DFT results

formula & symmetry & case & method & remark & result & observed \\
\hline
Ca7Sn2GeN2 & Cmmm, orthorhombic & - & HSE03 & - & density of states within about 0.4 eV of the Fermi energy 0.141 states/eV per atom & - \\
LiLuRhSb & Imm2 & - & DFT-r2SCAN & - & a-axis lattice constant 4.618 Å; b 4.620 Å; cell length c 6.530 Å; crystallographic density Dx 9.694 g/cm³; average distance from each atom to its closest neighbor 2.827 Å; mean bond length at the Li site for 8-fold coordination 2.828 Å & - \\
AlB5N6(100) slab & C2, monoclinic & 4.0-Å-thick slab & DFT-r2SCAN & - & surface energy 2.6 J/m2 & - \\
Mg7ZnSeTe7 & Pmm2, orthorhombic & - & r²SCAN+D3(BJ)-ATM & - & ΔHf -1.0 eV/atom & - \\
Y4Ni3PdAs4 & Pmm2, orthorhombic & - & PBEsol+DMFT & - & max. long-lived d moment (PM state) 0.025 μ_B; highest instantaneous on-site magnetic moment of the d electrons 0.966 μ_B; effective mass enhancement 1.061 & - \\
Y8Ge5Te & I-4 & Si substituting for Ge (site 1 of 2), 1 in 10 & HSE12 & - & density of states within about 0.4 eV of the Fermi energy 0.584 states/eV per atom & - \\
TaWN2 & P3m1 & - & DFT-r2SCAN & - & a-axis lattice constant 3.038 Å; cell length c 12.38 Å & - \\
VRh3 & Pm-3m, cubic & Na_V, sublattice concentration 1/8 & DFT-r2SCAN & - & density of states within about 0.4 eV of the Fermi energy 0.751 states/eV per atom & - \\
LaNiGe2(110) slab & Pnma, orthorhombic & 9.0-Å-thick slab & vdW-DF3-opt2 & doubtful: it includes the strain energy of another functional's geometry & surface energy 1.3 J/m2 & - \\
Ti8Al2CN5 & P-3m1, trigonal & - & OFR2 & - & density of states within about 0.4 eV of the Fermi energy 0.343 states/eV per atom & - \\
β-TeO3 & - & Y_Te, sublattice concentration 1/8 & DFT-PBEsol & - & calculated widest DOS gap near the Fermi level EF 1.163 eV; calculated HOMO-LUMO gap 0.000 eV & undoped TeO3 (VF3-type rhombohedral (phase I, beta-TeO3), R-3c): band gap 3.25 eV (powder) \\
double perovskite Ba2LuTaO6 & - & - & DFT-HSE06 & - & calculated widest DOS gap near the Fermi level EF 5.068 eV; calculated HOMO-LUMO gap 5.068 eV & - \\
beta-PbO2 & P42/mnm, tetragonal & Nb_Pb, sublattice concentration 1/8 & DFT-HSE06 & - & calculated widest DOS gap near the Fermi level EF 0.480 eV; calculated HOMO-LUMO gap 0.000 eV & undoped PbO2 (β, P42/mnm): optical gap 1.7 eV \\
CoCu8(001) slab & I4/mmm, tetragonal & 3.6-Å-thick slab & DFT-PBEsol & - & surface energy 1.9 J/m2 & - \\
La3InSn3 & C2/m & (100) surface, 11.4 Å film & vdW-DF-cx & doubtful: it includes the strain energy of another functional's geometry & surface energy 0.9 J/m2 & - \\
Sc3NO3(010) slab & P21/m, monoclinic & 7.8-Å-thick slab & DFT-r2SCAN & - & valence band maximum below the vacuum level 4.6 eV & - \\
Sr3CaO4 & Pm-3m, cubic & - & rigid-ion Morse (force field) & - & vL (polycrystal) 5.530 km/s; polycrystalline transverse sound velocity 3.112 km/s; θD^el 407.5 K & - \\
CaMn2SnO6 & R3, rhombohedral & Cd_Mn (site 2 of 2), sublattice concentration 1/8 & DFT (LDA) & - & calculated widest DOS gap near the Fermi level EF 0.628 eV; calculated HOMO-LUMO gap 0.628 eV & - \\
Y3C2 & - & (11-20) film, about 7 Å thick, with Sc for the outermost Y & rVV10 & - & workfunction 3.1 eV & - \\
CdHg2S3 & Cc, monoclinic & P_S (site 3 of 3), sublattice concentration 1/18 & SCAN+rVV10 & doubtful: it includes the strain energy of another functional's geometry & energy of substitution 1.6 eV & - \\
Sc3GaAl2N6 & P-3m1, trigonal & Sc_Ga^{0}, 48-atom supercell & DFT-HSE06 & - & calculated widest DOS gap near the Fermi level EF 1.954 eV; calculated HOMO-LUMO gap 1.954 eV & - \\
Cs2BaSrTe2F2 & P4mm & - & vdW-DF3-opt2 & - & calculated bandgap 1.1 eV & - \\
Eu5Pd2 & C2/c & (001) surface, 11.4 Å film & DFT-PBEsol & - & average distance from each atom to its closest neighbor 2.921 Å; separation of the film's two opposite outermost atomic planes 10.13 Å; smallest interatomic separation 2.758 Å & - \\
MnRuFeAl & R3m, rhombohedral & V_Fe^{0}, 32-atom supercell, referenced to the pure elements & DFT-r2SCAN & doubtful: it includes the strain energy of another functional's geometry & E_form 0.8 eV & - \\